DFT results

AlGaIn2Sb4 (space group R3m, #160), (0001) plane strained biaxially by +3% | LAK (remark: doubtful: the gap is so narrow that the bands may be crossed or inverted) | computed E_gap 0.12 eV
ordered RuSn0.5Si0.5 (space group P2_1, #4) | GGA-PBE | computed E_gap 0.00 eV
Zn2SiO4 (space group I-42d, #122) | r²SCAN | atomic volume 11.4 Å^3/atom [experiment: Zn2SiO4 (R-3): volume = 12.42 Å³/atom (diffraction)]
Cd4HgS5 (space group I-4) | MACE-MPA-0 (machine-learned potential) | bulk modulus B_0 51 GPa
NbSr3LiO6 (space group R-3c, #167) | r²SCAN+D3(BJ) | E_f -3.06 eV atom⁻¹
Mg3Sb2P4 (space group P-43m, #215) | r²SCAN | softest optical mode frequency at q = 0 (negative if unstable) 84.30 cm⁻¹
HfLuNO2 (space group Pmma, #51) | GGA-PBEsol | electron band mass 0.32 m0
NbTa2Si6 (space group C222, #21), +1.2% uniaxial strain parallel to [010] | r²SCAN | mean density of states in a window of roughly ±0.2 eV centred on E_F 0.318 states/eV per atom
Zr3S2Se4 (space group C2/m, #12) | MACE-MPA-0+D3(BJ) (machine-learned potential) | E_f -1.45 eV atom⁻¹
cubic BiLi3, (001) plane strained biaxially by -1.2% | GGA-PBEsol | atomic volume 18.2 Å^3/atom
ordered Ge0.875Si0.125 (space group C2/m, #12), (001) plane strained biaxially by -0.5% | GFN1-xTB (tight binding) (remark: doubtful: the gap is so narrow that the bands may be crossed or inverted) | computed E_gap 0.13 eV
IrLaKO4 (space group I4mm, #107) | GGA-PBEsol | mean density of states in a window of roughly ±0.2 eV centred on E_F 0.522 states/eV per atom